Computed values

Fe4CoPt3 (#139) by PET-OMat-S (machine-learned potential) → stiffness matrix element C44 99.65 GPa, isotropic Poisson ratio (VRH) 0.327, speed of sound (longitudinal, polycrystalline) 4.535 km/s, polycrystalline transverse sound velocity 2.298 km/s, Debye temperature from elastic constants 323.0 K
hexagonal WSi2 (#180) by GGA-PBEsol → stiffness matrix element C44 145.2 GPa, isotropic Poisson ratio (VRH) 0.226, speed of sound (longitudinal, polycrystalline) 6.688 km/s, polycrystalline transverse sound velocity 3.979 km/s, Debye temperature from elastic constants 552.7 K [measured: WSi2 (I4/mmm): Poisson's ratio 0.15 (single crystal, ultrasonic pulse echo at room temperature), Debye temperature 715 K]
FrLiZnPo2 (#119) by PET-MAD-S 1.6 (machine-learned potential) → stiffness matrix element C44 13.91 GPa, isotropic Poisson ratio (VRH) 0.217, speed of sound (longitudinal, polycrystalline) 2.411 km/s, polycrystalline transverse sound velocity 1.449 km/s, Debye temperature from elastic constants 146.2 K
LaAg2Zn (#166) by PET-OMAD-S (machine-learned potential) → stiffness matrix element C44 18.62 GPa, isotropic Poisson ratio (VRH) 0.364, speed of sound (longitudinal, polycrystalline) 3.366 km/s, polycrystalline transverse sound velocity 1.558 km/s, Debye temperature from elastic constants 186.2 K
MnCu4S5 (#82) by MACE-MPA-0 (machine-learned potential) → stiffness matrix element C44 32.61 GPa, isotropic Poisson ratio (VRH) 0.367, speed of sound (longitudinal, polycrystalline) 4.755 km/s, polycrystalline transverse sound velocity 2.176 km/s, Debye temperature from elastic constants 278.8 K
Zr2NbIn (#123) by PET-OMAD-S (machine-learned potential) → stiffness matrix element C44 45.35 GPa, isotropic Poisson ratio (VRH) 0.377, speed of sound (longitudinal, polycrystalline) 4.204 km/s, polycrystalline transverse sound velocity 1.868 km/s, Debye temperature from elastic constants 228.8 K
La5PtZn4 (#123) by PET-OMat-S (machine-learned potential) → stiffness matrix element C44 15.11 GPa, isotropic Poisson ratio (VRH) 0.357, speed of sound (longitudinal, polycrystalline) 3.105 km/s, polycrystalline transverse sound velocity 1.464 km/s, Debye temperature from elastic constants 164.9 K
Au8Sn (#139) by PET-OMAD-S (machine-learned potential) → stiffness matrix element C44 14.54 GPa, highest Γ-point phonon frequency of the simulation cell 126.7 1/cm, isotropic Poisson ratio (VRH) 0.457, speed of sound (longitudinal, polycrystalline) 2.986 km/s, polycrystalline transverse sound velocity 0.838 km/s, Debye temperature from elastic constants 109.5 K
CdZn4Se4Te (#119) by Stillinger-Weber (force field) → stiffness matrix element C44 32.50 GPa, isotropic Poisson ratio (VRH) 0.304, speed of sound (longitudinal, polycrystalline) 4.444 km/s, polycrystalline transverse sound velocity 2.357 km/s, Debye temperature from elastic constants 268.7 K
Ti2TaMo2 (#166) by EAM (force field) → stiffness matrix element C44 59.68 GPa, isotropic Poisson ratio (VRH) 0.313, speed of sound (longitudinal, polycrystalline) 5.314 km/s, polycrystalline transverse sound velocity 2.775 km/s, Debye temperature from elastic constants 360.1 K
GaAl2C (#194) by MACE-MPA-0 (machine-learned potential) → stiffness matrix element C44 14.60 GPa, isotropic Poisson ratio (VRH) 0.310, speed of sound (longitudinal, polycrystalline) 5.716 km/s, polycrystalline transverse sound velocity 2.997 km/s, Debye temperature from elastic constants 417.2 K
RbLiPbCl6 (#149) by PET-MAD-S 1.6 (machine-learned potential) → stiffness matrix element C44 7.31 GPa, isotropic Poisson ratio (VRH) 0.281, speed of sound (longitudinal, polycrystalline) 2.764 km/s, polycrystalline transverse sound velocity 1.524 km/s, Debye temperature from elastic constants 160.5 K
FeIr2Pt (#119) by PET-OMat-S (machine-learned potential) → stiffness matrix element C44 196.0 GPa, isotropic Poisson ratio (VRH) 0.158, speed of sound (longitudinal, polycrystalline) 4.495 km/s, polycrystalline transverse sound velocity 2.865 km/s, Debye temperature from elastic constants 390.7 K
YNi2Zn4 (#139) by PET-OMat-S (machine-learned potential) → stiffness matrix element C44 40.30 GPa, isotropic Poisson ratio (VRH) 0.307, speed of sound (longitudinal, polycrystalline) 4.698 km/s, polycrystalline transverse sound velocity 2.481 km/s, Debye temperature from elastic constants 335.4 K
Ru2AlSi (#123) by PET-OMAD-S (machine-learned potential) → stiffness matrix element C44 106.0 GPa, isotropic Poisson ratio (VRH) 0.287, speed of sound (longitudinal, polycrystalline) 6.596 km/s, polycrystalline transverse sound velocity 3.606 km/s, Debye temperature from elastic constants 514.0 K
HfZn3Ga3 (#166) by SevenNet-0 (machine-learned potential) → stiffness matrix element C44 23.35 GPa, isotropic Poisson ratio (VRH) 0.329, speed of sound (longitudinal, polycrystalline) 3.886 km/s, polycrystalline transverse sound velocity 1.964 km/s, Debye temperature from elastic constants 248.6 K
KGaPo2 (I4/mcm) by GGA-PBEsol → stiffness matrix element C44 9.93 GPa, isotropic Poisson ratio (VRH) 0.259, speed of sound (longitudinal, polycrystalline) 2.276 km/s, polycrystalline transverse sound velocity 1.298 km/s, Debye temperature from elastic constants 133.6 K
Pd2AgSn4 (#166) by GGA-PBEsol → stiffness matrix element C44 32.58 GPa, isotropic Poisson ratio (VRH) 0.370, speed of sound (longitudinal, polycrystalline) 3.755 km/s, polycrystalline transverse sound velocity 1.706 km/s, Debye temperature from elastic constants 205.7 K
Al2SiTe (#122) by PET-OMAD-S (machine-learned potential) → stiffness matrix element C44 34.29 GPa, isotropic Poisson ratio (VRH) 0.289, speed of sound (longitudinal, polycrystalline) 5.163 km/s, polycrystalline transverse sound velocity 2.814 km/s, Debye temperature from elastic constants 315.0 K
Y2Sc2CSn2 (#139) by GGA-PBEsol → stiffness matrix element C44 32.78 GPa, isotropic Poisson ratio (VRH) 0.232, speed of sound (longitudinal, polycrystalline) 5.278 km/s, polycrystalline transverse sound velocity 3.117 km/s, Debye temperature from elastic constants 365.1 K
AlFeNi2C (#123) by SevenNet-l3i5 (machine-learned potential) → stiffness matrix element C44 44.47 GPa, isotropic Poisson ratio (VRH) 0.353, speed of sound (longitudinal, polycrystalline) 6.989 km/s, polycrystalline transverse sound velocity 3.329 km/s, Debye temperature from elastic constants 505.8 K
Nb2CSb (#166) by PET-MAD-S 1.6 (machine-learned potential) → stiffness matrix element C44 75.93 GPa, isotropic Poisson ratio (VRH) 0.332, speed of sound (longitudinal, polycrystalline) 5.470 km/s, polycrystalline transverse sound velocity 2.742 km/s, Debye temperature from elastic constants 363.7 K
chalcopyrite MgSiAs2 by r²SCAN → stiffness matrix element C44 47.81 GPa, isotropic Poisson ratio (VRH) 0.289, speed of sound (longitudinal, polycrystalline) 5.529 km/s, polycrystalline transverse sound velocity 3.012 km/s, Debye temperature from elastic constants 349.9 K
CrCoPt2 (#123) by HSE06 (remark: doubtful) → stiffness matrix element C44 110.2 GPa, isotropic Poisson ratio (VRH) 0.302, speed of sound (longitudinal, polycrystalline) 4.095 km/s, polycrystalline transverse sound velocity 2.179 km/s, Debye temperature from elastic constants 297.7 K